r2SCAN predicts that Zn5CaO6 [P3m1] has a hole eff. mass (directional harmonic avg.) of 0.966 m_0.

MACE-MPA-0 (machine-learned potential) gives ZnCdMg2O4 [P4mm] a compression modulus of 120 GPa.

Experimentally, HgTe (F-43m) has a band gap of 0 eV (a semimetal, at an unstated temperature). PBEsol predicts that HgTe [P3221] has a computed bandgap of 0.59 eV.

PBEsol predicts that Sn2Pb5Si [P3m1] has a formation enthalpy of 0.33 eV/atom.

r2SCAN gives Ni2Co2GeSi3 [Pm] (remark: doubtful: it includes the strain energy of another functional's geometry) a formation enthalpy of -0.38 eV/atom.

Measurements on unstrained ZnO (wurtzite, P63mc) find a = 3.249, c = 5.204 Å. Measurements on unstrained ZnO (zincite, P63mc) find a density of 5.6 g/cm³ (synthetic). PBEsol predicts that zincite (zinc monoxide) (+1.5% (0001) biaxial strain) has a length of lattice vector a of 3.280 angstrom, a c of 5.133 angstrom, a crystallographic density D_x of 5.652 g/cm3, an average distance from each atom to its closest neighbor of 1.980 angstrom, a distance from oxygen to the closest atom in its first coordination shell of 1.980 angstrom and a longest O–X distance (X = first-shell neighbor) of 1.987 angstrom.

GW (G0W0@PBE) predicts that Al5InAs6 [P3m1] has a computed bandgap of 1.49 eV.

PBEsol predicts that AlGaW4C2 [P-6m2] has a crystallographic density D_x of 13.57 g/cm3, an average distance from each atom to its closest neighbor of 2.275 angstrom, a length of lattice vector a of 3.001 angstrom, a c of 13.43 angstrom and a W-site bond length averaged over the 3 nearest neighbours of 2.113 angstrom.

PBEsol gives LuAl2GaO6 [R3] a formation enthalpy of -2.85 eV/atom.

PBEsol predicts that RuPbO3 [Pm-3m] has an electronic DOS in a window of about ±0.2 eV centered on the Fermi energy of 0.652 states/eV per atom, a spin polarisation near the Fermi level of -1.06 % and a max. atomic spin moment m_s of 0.817 μB.

MACE-MPA-0 (machine-learned potential) predicts that Zn2CdMgSe4 [P3m1] has a Hill-averaged shear modulus G_H of 18.92 GPa, an E_VRH of 50.17 GPa, a C11 of 74.50 GPa, a C12 of 38.15 GPa, a C13 of 29.29 GPa and a C33 of 90.87 GPa.

PET-OMat-S (machine-learned potential) gives Ga5InP6 [P3m1] a formation enthalpy of -0.36 eV/atom.

PBE+D3 gives Zn2CdS3 [I-4m2] (-1% (001) biaxial strain) a computed minimum vertical band gap of 1.533 eV.

r2SCAN predicts that MoW3Se7Te [P3m1] (+1% strain applied along the [1-100] axis) has a computed bandgap of 0.75 eV.

SCC-DFTB (tight binding) gives hcp metallic silver (-0.5% strain applied along the [0001] axis) (remark: without LO-TO splitting) a maximum zone-center phonon frequency (no LO-TO splitting) of 105 cm^-1.

PET-OMAD-S (machine-learned potential) predicts that Pt2NBr [P-4m2] has a formation enthalpy of 0.44 eV/atom.

LDA gives TlCu2Se2O10 [C2/m] (+3% (001) biaxial strain) an atomic volume of 13.6 Å³ per atom.

PBE gives a 2D sheet of Mo2SeS3 (uniaxial strain of +0.8% parallel to the shortest primitive vector) (remark: doubtful) a hole eff. mass (directional harmonic avg.) of 0.577 m_0.

Experiment gives unstrained CuO (C2/c) a Young's modulus of 125 GPa (polycrystal, measured elastic data extrapolated to full density) and a Poisson's ratio of 0.31 (polycrystal, measured elastic data extrapolated to full density). PBE predicts that CuO [Fm-3m] (on the lattice of NiO) (remark: doubtful) has an electronic DOS in a window of about ±0.2 eV centered on the Fermi energy of 0.741 states/eV per atom, an E_VRH of 112.0 GPa, a C11 of 240.8 GPa, a C12 of 181.0 GPa, a ν_H of 0.407 and a v_L (polycrystal) of 5.996 km s⁻¹.

PBEsol predicts that ZnCu2SiO4 [P-3m1] has a crystallographic density D_x of 5.545 g/cm3, an average distance from each atom to its closest neighbor of 1.851 angstrom, a length of lattice vector a of 2.909 angstrom, a c of 11.63 angstrom and a Si-site bond length averaged over the 6 nearest neighbours of 1.898 angstrom.

LAK predicts that HfTi2BaO6 [P4/mmm] has an electronic DOS in a window of about ±0.2 eV centered on the Fermi energy of 0.438 states/eV per atom, a spin polarisation near the Fermi level of 31.59 % and a max. atomic spin moment m_s of 0.441 μB.

PBE+D3(BJ) gives Ga7InSe4S4 [Cm] (-2% strain applied along the [010] axis) an E(ε) − E(0) of 2.826 meV atom⁻¹ and a uniaxial tensile stress (negative in compression) of -1.867 GPa.

PBE predicts that zinc-blende SiGe (biaxially strained by +1% in the (001) plane, cell otherwise fixed) has an E(ε) − E(0) of 2.358 meV atom⁻¹ and an average of the two in-plane principal stresses (tension taken as positive) of 1.678 GPa.

PBE predicts that AlBNAs [Pmm2] (lattice fixed to that of AlBNP) has an electronic DOS in a window of about ±0.2 eV centered on the Fermi energy of 0.167 states/eV per atom and a mean Fermi speed of 8.636 10⁵ m/s.

PBE predicts that InSc2YN4 [I4/mmm] (lattice fixed to that of YSc2GaN4) has a computed bandgap of 0.41 eV.

r2SCAN predicts that Al5Ag3 [P4/mmm] (biaxially strained by +3% in the (001) plane, cell otherwise fixed) (remark: doubtful) has an E(ε) − E(0) of 20.46 meV atom⁻¹.

r2SCAN predicts that In8AsPSb6 [Imm2] (+0.75% strain applied along the [100] axis) has an atomic volume of 33.2 Å³ per atom.

In experiments on unstrained GaP (F-43m), the longitudinal speed of sound is 6.32 km/s (298 K) and the transverse speed of sound is 3.75 km/s. In experiments on unstrained GaP (zincblende, F-43m), the Poisson's ratio is 0.307 and the Debye temperature is 450 K. PBEsol gives gallium monophosphide [F-43m] (lattice fixed to that of GaAs) a ν_H of 0.133, a v_L (polycrystal) of 5.404 km s⁻¹, a S-wave velocity of the polycrystalline material of 3.518 km s⁻¹ and an elastic Debye temperature θ_D of 405.7 K.

PBE predicts that SnSi6C7 [R3m] (at p = 8 GPa) has an electron effective mass of 0.43 m_0.

When unstrained CdAl2S4 (tetragonal, I-4) is measured, the band gap is 4.2 eV (approximate). rev-vdW-DF2 predicts that defect chalcopyrite cadmium aluminum sulfide [I-4] (-1% (110) biaxial strain) has a computed bandgap of 2.76 eV.

r2SCAN predicts that Ge4HfSnO8 [P2/m] has a formation enthalpy of -1.85 eV/atom.

r2SCAN predicts that MoW2 [Cmme] has a length of lattice vector a of 3.168 angstrom, a cell parameter along the b axis of 4.492 angstrom, a c of 13.39 angstrom, a crystallographic density D_x of 16.16 g/cm3, an average distance from each atom to its closest neighbor of 2.734 angstrom and a distance from tungsten to the closest atom in its first coordination shell of 2.734 angstrom.